{"formula": "orthorhombic InZr2SiN5", "sg": "Pbcn", "xc": "r2SCAN", "ΔEf [eV atom⁻¹]": -1.2}
{"formula": "monoclinic AgAu2NpSe6", "sg": "C2/m", "xc": "r2SCAN+rVV10", "ΔEf [eV atom⁻¹]": -0.5}
{"formula": "tetragonal Li2Be4SiP2", "sg": "I4/mmm", "xc": "r2SCAN", "ΔEf [eV atom⁻¹]": -0.3}
{"formula": "beta-SrBr2", "measured": "SrBr2 (P4/n): formation enthalpy = -2.481 eV/atom (quoted from a thermochemical compilation)", "xc": "SCAN", "ΔEf [eV atom⁻¹]": -2.4}
{"formula": "monoclinic BiCo2GaO5", "sg": "P21/c", "xc": "r2SCAN+U+rVV10", "ΔEf [eV atom⁻¹]": -1.5}
{"formula": "cubic ZrNb3Fe4Sb4", "sg": "P-43m", "xc": "r2SCAN", "ΔEf [eV atom⁻¹]": -0.3}
{"formula": "orthorhombic BeGe2P2", "sg": "F222", "xc": "r2SCAN+rVV10", "ΔEf [eV atom⁻¹]": -0.2}
{"formula": "orthorhombic CuCoCr2Te6", "sg": "Imma", "xc": "r2SCAN+rVV10", "ΔEf [eV atom⁻¹]": -0.3}
{"formula": "triclinic Cu5TeS4", "sg": "P-1", "xc": "r2SCAN+rVV10", "ΔEf [eV atom⁻¹]": -0.2}
{"formula": "monoclinic Ca4Ga5As", "sg": "Pm", "xc": "r2SCAN", "ΔEf [eV atom⁻¹]": -0.8}
{"formula": "RbPO3", "sg": "Immm", "measured": "RbPO3 (P21/c): formation enthalpy = -1237 kJ/mol (298.15 K, National Bureau of Standards evaluation of decomposition pressures)", "xc": "r2SCAN", "ΔEf [eV atom⁻¹]": -2.3}
{"formula": "monoclinic SnSi6", "sg": "P21/m", "xc": "r2SCAN", "ΔEf [eV atom⁻¹]": 0.0}
{"formula": "ZrSn2O6", "sg": "P42/mnm", "xc": "r2SCAN+rVV10", "ΔEf [eV atom⁻¹]": -2.5}
{"formula": "Sn35Si32Bi10", "sg": "P3", "case": "no spin", "xc": "r2SCAN", "ΔEf [eV atom⁻¹]": 0.1}
{"formula": "Nb2V5MnSiB4", "sg": "P4/mcc", "xc": "r2SCAN", "ΔEf [eV atom⁻¹]": -0.7}
{"formula": "La4Mn8GeSi3C4", "sg": "Pmm2", "xc": "r2SCAN", "ΔEf [eV atom⁻¹]": -0.4}
{"formula": "GaP3N6", "sg": "P-1", "xc": "r2SCAN+rVV10", "ΔEf [eV atom⁻¹]": -0.6}
{"formula": "monoclinic NiB3", "sg": "C2/m", "xc": "r2SCAN", "ΔEf [eV atom⁻¹]": 0.3}
{"formula": "tetragonal TiAg5Hg", "sg": "P4/nmm", "xc": "r2SCAN", "ΔEf [eV atom⁻¹]": 0.0}
{"formula": "monoclinic BaCoInO4", "sg": "P21", "xc": "r2SCAN+U", "ΔEf [eV atom⁻¹]": -2.0}
{"formula": "orthorhombic Y2BeSi2", "sg": "Amm2", "xc": "r2SCAN", "ΔEf [eV atom⁻¹]": -0.8}
{"formula": "tetragonal Cr6PdGa4", "sg": "P4/mmm", "xc": "r2SCAN", "ΔEf [eV atom⁻¹]": -0.2}
{"formula": "Cu4ZnO3", "sg": "C2", "xc": "r2SCAN", "ΔEf [eV atom⁻¹]": -0.7}
{"formula": "triclinic Mg4HfN4", "sg": "P1", "xc": "r2SCAN", "ΔEf [eV atom⁻¹]": -1.2}